vacancy-ordered double perovskite Cs2MoCl6 (space group Fm-3m) by PBE => largest atomic spin magnetic moment 1.337 Bohr magnetons
FeCoP2S6 (space group C2), two-dimensional crystal, thickness 1 layer by rev-vdW-DF2 => largest atomic spin magnetic moment 3.068 Bohr magnetons
WSeTe, In on the W site in a sheet, substituted fraction x = 1/12 by PBEsol => largest atomic spin magnetic moment 0.123 Bohr magnetons
MnS (space group R-3m) by WC => largest atomic spin magnetic moment 4.081 Bohr magnetons [expt.: MnS (α, Fm-3m): ordered moment = 5 μB (for Mn, 4.2 K)]
Fe5Co2Pt2Ni (space group P2/m) by PBEsol => largest atomic spin magnetic moment 2.695 Bohr magnetons
NaFeO2 (space group C2/m) by PBE => largest atomic spin magnetic moment 3.802 Bohr magnetons [expt.: NaFeO2 (β, Pna21): ordered moment = 4.2 μB (for Fe, 290 K)]
HfVO4 (space group P21), (100) surface, 4.8 Å film by PBEsol+U => largest atomic spin magnetic moment 0.988 Bohr magnetons
MnBi2Te4 (space group R-3m), sheet, 1 layer by vdW-DF-cx => largest atomic spin magnetic moment 4.327 Bohr magnetons
Ni2HfTiO6 (space group R3) by BLYP => largest atomic spin magnetic moment 1.546 Bohr magnetons
GeSi2N4 (space group Cc), B on the Si site (site 2 of 2), substituted fraction x = 1/8 by PBEsol => largest atomic spin magnetic moment 0.089 Bohr magnetons
MnSe2 (0 0 1) surface (space group Pa-3), film 5.8 angstroms in thickness by r2SCAN (remark: not the ground state) => largest atomic spin magnetic moment 3.375 Bohr magnetons
ThCr2Si2-type CeNi2As2 by PBE => largest atomic spin magnetic moment 1.017 Bohr magnetons
Al3InPAs3 (space group Pm), neutral P interstitial, 32-atom cell by PBE => largest atomic spin magnetic moment 0.231 Bohr magnetons
EuAl2Si2 (11-20) surface (space group P-3m1), film 4.2 angstroms in thickness by PBE => largest atomic spin magnetic moment 6.582 Bohr magnetons
FeGaF5 (space group C2/m) by PBE => largest atomic spin magnetic moment 3.658 Bohr magnetons
ScIn2AlO6 (space group R3), Pb on the Sc site, substituted fraction x = 1/4 by PBE => largest atomic spin magnetic moment 0.221 Bohr magnetons
CuCrO2 (space group C2/m) by LAK => largest atomic spin magnetic moment 2.822 Bohr magnetons [expt.: CuCrO2 (R-3m): ordered moment = 2.8 μB (for Cr, give or take 0.2, the largest moment of an elliptical helix, at 5 K, by neutron diffraction, on a single crystal)]
BaNiSe2 (space group R-3m) by PBE => largest atomic spin magnetic moment 1.205 Bohr magnetons
VSi3C4 (space group P3m1), (11-20) surface, 7.8 Å film by PBE => largest atomic spin magnetic moment 0.218 Bohr magnetons
CdMnCl4 (space group P2/m) by rev-vdW-DF2 => largest atomic spin magnetic moment 4.436 Bohr magnetons
Bi2InSbS2Te4, Mg on the Bi site (site 2 of 2) in a sheet, substituted fraction x = 1/4 by r2SCAN => largest atomic spin magnetic moment 0.105 Bohr magnetons
TiBr3, two-dimensional crystal by r2SCAN => largest atomic spin magnetic moment 0.905 Bohr magnetons
InGaO3 (space group R32), Mo on the In site, substituted fraction x = 1/8 by PBEsol (remark: doubtful) => largest atomic spin magnetic moment 2.238 Bohr magnetons
BaZrO3 (space group I4/mcm), N on the O site (site 2 of 2), with 8.33% nitrogen by PBEsol (remark: doubtful) => largest atomic spin magnetic moment 0.566 Bohr magnetons
Pb2ZrTiO6 (space group Pmm2), N on the O site (next to 2 Zr), with 8.33% nitrogen by PBE (remark: doubtful) => largest atomic spin magnetic moment 0.215 Bohr magnetons
Sn2GeSSe5, In on the Sn site (next to 2 S and 4 Se) in a sheet, with 16.7% indium by r2SCAN+rVV10 => largest atomic spin magnetic moment 0.149 Bohr magnetons
SbNiO3 (space group R3) by RPBE => largest atomic spin magnetic moment 1.466 Bohr magnetons
MgCr2O4 (space group I4_1/amd) by PBE => largest atomic spin magnetic moment 2.964 Bohr magnetons [expt.: ordered moment = 1.94 μB (for Cr, neutron diffraction)]
VNbO4 (space group Imm2) by PBE => largest atomic spin magnetic moment 1.588 Bohr magnetons
Cr2F3Cl3, sheet by PBEsol => largest atomic spin magnetic moment 2.714 Bohr magnetons
Na2Mn2AsSb (space group P4mm) by PBEsol => largest atomic spin magnetic moment 3.444 Bohr magnetons
2H-WS2, neutral missing W atom, +2.4% biaxial strain in the (0001) plane, 24-atom supercell by PBE => largest atomic spin magnetic moment 0.000 Bohr magnetons